Simulation summary

Crystal  Space group  Method  Average volume per atom [Å^3/atom]  expt.
InWO4  Pnma  r²SCAN  16.7  -
Pb6TiO8  P2_1/c  SCAN  19.0  -
Li2MgCdP2  P-4m2  r²SCAN  18.4  -
KIr2As2  I4/mmm  r²SCAN  21.6  -
KBaBiCdO6  F-43m  r2SCAN+rVV10  15.3  -
βII-Li3VO4  -  r2SCAN+rVV10  10.3  volume 10.65 Å³/atom (diffraction)
Na5LiAl2F12  R-3  r²SCAN  11.2  -
TlCu2VTe4  Cc  r2SCAN+rVV10  28.6  -
BaSr3SnSeS4  P1  r2SCAN+rVV10  28.7  -
CuNi6O12  P-1  r²SCAN  10.1  -
ReRuAl  P4mm  r²SCAN  13.8  -
Li3Lu6Ag3Mg20S32  R32  r²SCAN  18.5  -
Lu3GeSe2  Immm  r2SCAN+rVV10  22.6  -
Pb2SnGeTe4  Cm  HSE  32.6  -
In4Te5  P-3m1  r2SCAN+rVV10  30.7  -
(NF3)(CF4)  Cm  HSE06+D3  16.0  -